First-principles data

- tetragonal ADA (monoammonium arsenate): vdW-DF-cx lattice constant a 7.593 angstrom, unit-cell parameter c 7.867 angstrom [expt.: a = 7.698, c = 7.719 Å]
- CuAl2-type iron digermanide: r2SCAN+D4 lattice constant a 5.888 angstrom, unit-cell parameter c 4.897 angstrom [expt.: a = 5.89, c = 4.936 Å (4.2 K, neutron powder diffraction)]
- calomel (mercury monochloride): revTPSS lattice constant a 4.566 angstrom, unit-cell parameter c 11.068 angstrom [expt.: a = 4.46, c = 10.91 Å (HgCl type)]
- VAgCs2S4 (Fddd, No. 70): HSE06+D3 lattice constant a 5.771 angstrom, cell parameter along the b axis 13.765 angstrom, unit-cell parameter c 23.448 angstrom [expt.: a = 5.846, b = 13.943, c = 24.241 Å (on the paper's own axes)]
- Pt3Li2B (P4332, No. 212): B3LYP lattice constant a 6.879 angstrom [expt.: a = 6.755 Å (diffraction)]
- 1T-vanadium(IV) selenide: PBE+D3 lattice constant a 3.296 angstrom, unit-cell parameter c 5.992 angstrom [expt.: a = 3.36, c = 6.13 Å (CdI2 type (C6))]
- IrO2 (iridium(IV) oxide) (P42/mnm, No. 136): revTPSS lattice constant a 4.496 angstrom, unit-cell parameter c 3.173 angstrom [expt.: a = 4.48, c = 3.14 Å (tetragonal)]
- chromite (FeCr2O4): LDA lattice constant a 8.141 angstrom [expt.: a = 8.361 Å (spinel)]
- Gd5Si3 (P63/mcm, No. 193): optB88-vdW lattice constant a 8.557 angstrom, unit-cell parameter c 6.409 angstrom [expt.: a = 8.507 Å (Mn5Si3 type)]
- C1b SnPtMn: rVV10 lattice constant a 6.261 angstrom [expt.: a = 6.263 Å (diffraction)]
- 1T-vanadous chloride: r2SCAN-L lattice constant a 3.561 angstrom, unit-cell parameter c 6.004 angstrom [expt.: a = 3.601, c = 5.835 Å (CdI2 type)]
- tetragonal lanthanum oxide chloride: rev-vdW-DF2 lattice constant a 4.098 angstrom, unit-cell parameter c 6.902 angstrom [expt.: a = 4.119, c = 6.883 Å (PbFCl type)]
- C15 Ir2Y: vdW-DF2 lattice constant a 7.771 angstrom [expt.: a = 7.518 Å (C15)]
- 2H-tungsten(IV) selenide: vdW-DF-cx lattice constant a 3.281 angstrom, unit-cell parameter c 12.992 angstrom [expt.: a = 3.28, c = 12.98 Å (hexagonal)]
- K4Ge(P2S6)2 (C2/c): r2SCAN+rVV10 lattice constant a 11.992 angstrom, cell parameter along the b axis 7.764 angstrom, unit-cell parameter c 23.176 angstrom, ∠(a, c) 99.81 degrees
- B1 ytterbium monoarsenide: LDA lattice constant a 5.623 angstrom [expt.: a = 5.698 Å (NaCl type)]